DFT (PBE) predicts that HfZrN2F2 (P-4m2, #115) has a V/N of 12 Å³ per atom.
DFT (PBE) gives hcp Ag (P63/mmc) a bulk modulus K of 91 GPa. Experimentally, Ag (fcc, Fm-3m) has a bulk modulus of 103.6 GPa (298 K).
MACE-MPA-0 (machine-learned potential) gives monoclinic ZrO2 (P21/c) a V/N of 12 Å³ per atom. Measurements on ZrO2 (P21/c) find a volume of 11.72 Å³/atom (diffraction).
DFT (PBEsol) predicts that Sn2CGe (P3m1, #156) has a V/N of 20 Å³ per atom.
DFT (PBEsol) predicts that TiGeO4 (Cmmm, #65) (remark: doubtful) has a relative permittivity εr (electronic contribution, averaged over directions) of 5.978 and a directionally averaged long-wavelength refractive index of 2.445.
DFT (PBE) gives the lanthanum palladium selenide LaPd3Se4 (Pm-3n, #223) (-0.75% (110) biaxial strain) a strain-induced change in total energy of 0.900 meV per atom and an avg. in-plane stress (+ = tension) of -0.797 GPa.
DFT (PBE) predicts that Ga2PSb (P3m1, #156) has a V/N of 25 Å³ per atom.
WC gives the hafnium molybdenum nitride HfMoN2 (P-6, #174) (+3% axial strain along [0001] at fixed cross-section) a DOS within ~0.4 eV of EF of 0.211 states/eV per atom, a strain-induced change in total energy of 18.20 meV per atom and a stress along the uniaxial loading direction (positive for tension) of 16.14 GPa.
PET-OMat-S (machine-learned potential) gives NbW (Cmmm) (at 9 GPa) a V/N of 16 Å³ per atom.
DFT (PBEsol) predicts that cubic perovskite SrFeO3 (ferromagnetic configuration) has a DOS within ~0.4 eV of EF of 0.244 states/eV per atom, a spin polarization around the Fermi energy of -29.00 % and a maximum site-projected spin moment of 2.810 μ_B. As measured, SrFeO3 (Pm-3m) has an ordered moment of 2.96 μB (for Fe, at 2 K, by neutron diffraction, on a single crystal).
SCAN gives the cesium thallium iodide CsTlI2 (P-3m1, #164) an electron effective mass m* of 0.41 mₑ.
DFT (PBEsol) predicts that MnMo2CoGe2 (P3m1) has a V/N of 14 Å³ per atom.
DFT (PBEsol) gives Mg2TiGeO6 (R3, #146) (at a pressure of 10 GPa) an electron effective mass m* of 1.48 mₑ.
DFT (PBEsol) predicts that the lanthanum yttrium aluminum oxide LaYAl2O6 (P-3m1, #164) has a directionally averaged hole effective mass (harmonic mean) of 1.624 mₑ.
PET-OMat-S (machine-learned potential) predicts that MoGa4 intermetallic (Immm, #71) (at a pressure of 8 GPa) has a V/N of 16 Å³ per atom.
MACE-MPA-0 (machine-learned potential) gives TiSiC2 (P63mc, #186) a bulk modulus K of 135 GPa.
rev-vdW-DF2 predicts that TiSeTe (P-6m2, #187) (-1.5% (0001) biaxial strain) has an out-of-plane strain normal to (0001) of 1.366 %.
DFT (PBE) predicts that the calcium tungsten molybdenum oxide Ca2WMoO8 (C2, #5) has a lattice parameter a of 11.44 Å, a b lattice parameter of 6.562 Å, a cell parameter along the c axis of 4.971 Å, a crystallographic density Dx of 4.732 g/cm^3, an average nearest-neighbor distance of 1.912 Å and a ∠(a, c) of the conventional cell of 113.4 °.
DFT-LDA gives the scandium yttrium nitride Sc2YN3 (P-3m1, #164) (remark: doubtful: it includes the strain energy of another functional's geometry) an E_form of -2.5 eV atom⁻¹.
DFT-LDA gives the scandium yttrium aluminum oxide Sc2YAlO6 (P-6m2, #187) (at a pressure of 16 GPa) (remark: doubtful) a directionally averaged hole effective mass (harmonic mean) of 1.920 mₑ.
DFT (PBE) predicts that δ-WN (P-6m2) (+1.6% uniaxial strain along [1-100]) has a minimum optical phonon frequency ω_min at the Γ point (imaginary modes negative) of 441.4 cm⁻¹.
DFT-LDA gives Cu2PBr (P-6m2, #187) (remark: doubtful: it includes the strain energy of another functional's geometry) an E_form of 0.1 eV atom⁻¹.
DFT (PBE) gives tetragonal SrTiO3 (I4/mcm, #140) (-1% (001) biaxial strain) a theoretical band gap of 2.0 eV. Experiment gives unstrained SrTiO3 (perovskite, I4/mcm) a band gap of 3.26 eV (single crystal, 3 K, optical absorption).
DFT (PBE) gives CaCdC2O6 (R-3) a directionally averaged hole effective mass (harmonic mean) of 2.148 mₑ.
DFT (PBE) gives Ba3TiO5 (I4/mcm) (-1% biaxial strain in the (110) plane) a lattice parameter a of 7.422 Å, a cell parameter along the c axis of 11.86 Å, a crystallographic density Dx of 5.490 g/cm^3, an average nearest-neighbor distance of 2.234 Å, a shortest O–X distance (X in the first shell) of 1.822 Å and a longest O–neighbour distance in the first coordination sphere of 2.965 Å.
DFT (PBE) predicts that příbramite (CuSbSe2) (Pnma) has a V/N of 25 Å³ per atom.
DFT (PBEsol) gives LiMg2Co3O8 (R3m) (remark: doubtful) a DOS within ~0.4 eV of EF of 0.446 states/eV per atom and a spin polarization around the Fermi energy of -77.50 %.
SevenNet-l3i5 (machine-learned potential) predicts that the magnesium aluminum silicide MgAlSi (P4/nmm, #129) has a V/N of 18 Å³ per atom.
Tersoff (force field) predicts that Ge3Si5 (Cmm2, #35) (at a pressure of 4 GPa) has a V/N of 20 Å³ per atom.
DFT (PBE) gives Mg2Cd4S5Se (P3m1) a V/N of 26 Å³ per atom.
MACE-MPA-0 (machine-learned potential) gives NbMoS2Se2 (R3m, #160) (remark: doubtful: it includes the strain energy of another functional's geometry) an E_form of -0.8 eV atom⁻¹.
DFT (PBE) predicts that FeIr3 intermetallic (Pm-3m, #221) (remark: not the ground state) has a crystallographic density Dx of 18.75 g/cm^3, an average nearest-neighbor distance of 2.706 Å, a lattice parameter a of 3.826 Å and an average distance from the Ir site to its 12 nearest neighbors of 2.706 Å. As measured, it has a density of 19.3 g/cm³ (chengdeite, X-ray density) and a = 3.792 Å (chengdeite).